Calculated properties

rhombohedral SnSi6C7 in R3m was studied in PET-MAD-S 1.6 (machine-learned potential), where its volume per atom equals 11.2 Å3/atom.
Within PBE, monoclinic Mg2GeTiO6 in Cc is found to have a volume per atom of 12.5 Å3/atom.
tetragonal MgSn5O6 in P4mm was studied in r²SCAN+D3(BJ), where its volume per atom equals 17.3 Å3/atom.
Within PBEsol, orthorhombic CuNiV in Imm2 (+3% uniaxial strain along [001]) is found to have a volume per atom of 11.5 Å3/atom.
rhombohedral Cd7S6Se in R3m (-0.5% biaxial strain in the (0001) plane) was studied in PET-OMAD-S (machine-learned potential), where its volume per atom equals 25.1 Å3/atom.
rhombohedral AlCuTe2 in R-3m was studied in PBE, where its volume per atom equals 22.7 Å3/atom.
tetragonal SiGeO4 in I41md (+2% uniaxial strain along [001]) was studied in r2SCAN, where its volume per atom equals 8.6 Å3/atom.
In experiments on unstrained ZrSiO4 (I41/amd), the volume is 10.86 Å³/atom (diffraction). ZrSiO4 in F-43m (-1.5% biaxial strain in the (110) plane) was studied in SevenNet-0 (machine-learned potential), where its volume per atom equals 23.8 Å3/atom.
Within MACE-MPA-0 (machine-learned potential), orthorhombic Ti2N2O in Cmc21 is found to have a volume per atom of 16.9 Å3/atom.
KScZr2O6 in Pmm2 (at 6 GPa) was studied in vdW-DF2, where its volume per atom equals 14.4 Å3/atom.
tetragonal Al2FeBi3O9 in P4/mmm was studied in PET-OMat-S (machine-learned potential), where its volume per atom equals 11.0 Å3/atom.
Within PBEsol, cubic ZrHfCaSrO6 in F-43m (at 3 GPa) is found to have a volume per atom of 13.5 Å3/atom.
Within LDA, trigonal Pb2Si6C7Ge in P3m1 (-1.2% biaxial strain in the (0001) plane) is found to have a volume per atom of 12.9 Å3/atom.
cubic Mn16Mg6Ge6Si in Fm-3m was studied in PBE, where its volume per atom equals 14.6 Å3/atom.
Si2GeSn in Pmma (+0.8% uniaxial strain along [100]) was studied in PBE, where its volume per atom equals 24.9 Å3/atom.
monoclinic Ge3Sc2Se3Te3 in C2/m (-0.8% uniaxial strain along [001]) was studied in PBE, where its volume per atom equals 26.2 Å3/atom.
Experimentally, InP (F-43m) has a volume of 25.03 Å³/atom (diffraction). Within MS2, WZ InP is found to have a volume per atom of 25.7 Å3/atom.
Within PBEsol, monoclinic Cu3AuGe4 in P2/m is found to have a volume per atom of 16.2 Å3/atom.
Experiment gives SiO2 (P3221) at ambient pressure a volume of 13.03 Å³/atom (diffraction). Within non-SCC DFTB (tight binding), α-quartz SiO2 (at 8 GPa) is found to have a volume per atom of 10.4 Å3/atom.
Within PET-OMat-S (machine-learned potential), Co2Si-type Ni2Ge is found to have a volume per atom of 11.9 Å3/atom.
Within PBE+U, triclinic Gd3NCl6 in P-1 is found to have a volume per atom of 25.2 Å3/atom.
monoclinic TiCrCN in Cm (+3.6% uniaxial strain along [010]) was studied in LAK, where its volume per atom equals 9.9 Å3/atom.
Within PBEsol, monoclinic Sn2Cu3Ag3 in Pm (+0.8% biaxial strain in the (001) plane) is found to have a volume per atom of 16.1 Å3/atom.
Within PBE, NiAuSn8 in C222 (+1% biaxial strain in the (001) plane) is found to have a volume per atom of 25.6 Å3/atom.